DFT results

BaSr2ZnSi2O8 (space group #164) by DD-r2SCANH => calculated smallest valence-to-conduction band gap at the same k-point 8.221 eV
HfSn2PtS8 (space group #12), -3% (100) biaxial strain by DD-r2SCANH+SOC => calculated smallest valence-to-conduction band gap at the same k-point 1.728 eV
Rb2ZnGeTe4 (space group #121) by DD-RSH-CAM => calculated smallest valence-to-conduction band gap at the same k-point 2.039 eV
BaZnO2 (space group #63), -1.5% (001) biaxial strain by M06-SX => calculated smallest valence-to-conduction band gap at the same k-point 4.367 eV
ZnO (space group I4/m) by r2SCAN+D3(BJ) => calculated smallest valence-to-conduction band gap at the same k-point 1.520 eV; vs experiment: ZnO (wurtzite, P63mc): band gap 3.37 eV
CaTaNO2 (space group #99) by DFT-HSE06 (remark: doubtful: two programs disagree under PBEsol) => calculated smallest valence-to-conduction band gap at the same k-point 3.510 eV; vs experiment: CaTaNO2 (alloy, Pnma): band gap 2.6 eV
Ga6P2As3Sb (space group P-4m2), +3% biaxial strain in the (001) plane, other dimensions held by B3PW91 => calculated smallest valence-to-conduction band gap at the same k-point 1.155 eV
delafossite YCuO2 (space group #166), shear strain of +4.5% between the [11-20] and [1-100] directions by HSEsol => calculated smallest valence-to-conduction band gap at the same k-point 3.990 eV
N2S3O2 (space group #15), under 4 GPa pressure by RS-DDH => calculated smallest valence-to-conduction band gap at the same k-point 2.355 eV
TeS2 (space group #92) by DFT-HSE06 => calculated smallest valence-to-conduction band gap at the same k-point 1.831 eV
BaAs2B2O7 (space group R32) by B1WC => calculated smallest valence-to-conduction band gap at the same k-point 5.338 eV
Pb2Ge2SeSTe2 (space group Pm) by DD-RSH-CAM+SOC (remark: doubtful: the cells may differ in a second way, such as a distortion that only some of them made, so their differences needn't come from the stated change) => calculated smallest valence-to-conduction band gap at the same k-point 0.969 eV